LiBa2CuSb2 [P-6m2, hexagonal]; GGA-PBEsol; calculated smallest direct gap: 0.511 eV
ordered Zn0.5Hg0.5TiO3 [R3, rhombohedral]; SCAN+rVV10; calculated smallest direct gap: 2.877 eV
2H-tungsten disulphide; HISS+SOC; calculated smallest direct gap: 2.093 eV [experiment: smallest direct gap = 1.97 eV (spectroscopic ellipsometry)]
anatase TiO2 [I41/amd], +2% biaxial strain in the (100) plane; HSE06 hybrid DFT; calculated smallest direct gap: 3.931 eV [experiment: unstrained TiO2 (anatase, I41/amd): smallest direct gap = 3.5 eV]
ordered CuGaS0.5Se1.5 [C2, monoclinic]; GGA-PBEsol; calculated smallest direct gap: 0.299 eV [experiment: CuGaS0.5Se1.5 (alloy, I-42d): optical gap = 1.67 eV (absorption)]
ordered Cd0.75Hg0.25Te [R3m, rhombohedral], [1-100] axis strained uniaxially by +0.75%; B3PW91; calculated smallest direct gap: 1.113 eV [experiment: Cd0.75Hg0.25Te (alloy, F-43m): optical gap = 1.15 eV (film, electrodeposited as x = 0.72, annealed at 300 C with Hg loss, optical absorption)]
TiSi3C4 [Amm2, orthorhombic]; MVS; calculated smallest direct gap: 2.094 eV
HgBe3S2Se2 [Pmm2, orthorhombic]; HLE17; calculated smallest direct gap: 2.083 eV
Ba3SeTe2 [P-3m1, trigonal]; MS2; calculated smallest direct gap: 2.208 eV
Mg2ThS4 [Cmmm, orthorhombic]; HSE06 hybrid DFT; calculated smallest direct gap: 3.239 eV
LiMgP [F-43m, cubic], in the unit cell of LiMgAs; DFT-LDA; calculated smallest direct gap: 2.056 eV
CaHN [Pnma, orthorhombic]; revM06; calculated smallest direct gap: 5.226 eV
Mg2STe [R3m], +4.5% biaxial strain in the (0001) plane, other dimensions held; HSE12; calculated smallest direct gap: 2.574 eV
ordered Sc0.5In0.5N [C2/m, monoclinic]; HSE06 hybrid DFT; calculated smallest direct gap: 2.598 eV
ordered In0.375Ga0.625P0.25As0.75 [R3m, rhombohedral], sheared by +2.4% between the [1-100] and [0001] axes; r2SCAN meta-GGA; calculated smallest direct gap: 0.288 eV
CsKZrF6 [P312, trigonal], -4.5% biaxial strain parallel to (10-10); GGA-PBEsol; calculated smallest direct gap: 6.987 eV
wurtzite gallium(III) arsenide, -1% biaxial strain parallel to (11-20); GGA-PBEsol; calculated smallest direct gap: 0.521 eV [experiment: unstrained GaAs (zincblende, F-43m): band gap = 1.43 eV]
Ag2CuPS4 [I-4]; optB88-vdW; calculated smallest direct gap: 1.209 eV
AgCuSc2Se4 [I-42m, tetragonal], +1.5% strain along [001], no Poisson relaxation; HISS+SOC; calculated smallest direct gap: 2.664 eV
NaCa2BiO [P4/mmm, tetragonal]; HSE06 hybrid DFT; calculated smallest direct gap: 1.325 eV
half-Heusler TiPtGe, [001] axis strained uniaxially by +1%; r2SCAN meta-GGA; calculated smallest direct gap: 1.967 eV
AlVO4 (aluminum orthovanadate) [F-43m, cubic], under 6 GPa pressure; HSE06 hybrid DFT; calculated smallest direct gap: 5.479 eV
Mg2Cd3HgTe6 [P3m1, trigonal]; DFT-LDA; calculated smallest direct gap: 0.581 eV
NaAgLiSb [P63mc, hexagonal], +0.5% biaxial strain parallel to (0001); HSE06 hybrid DFT; calculated smallest direct gap: 0.374 eV; energy relative to the unstrained cell: 0.183 meV/atom; mean in-plane stress, positive in tension: 0.430 GPa